Computed values

Calculations on MgZnO2 [P3m1] with GLLB-SC yield a calculated min. direct gap of 3.873 eV. When MgZnO2 (alloy, P63mc) is measured, the band gap is 4.5 eV (film). With WC, we obtain for face-centered cubic Ta a D(E) averaged from about 0.2 eV below to about 0.2 eV above EF of 1.202 states/eV per atom and a ⟨vF⟩ of 5.740 10⁵ m/s.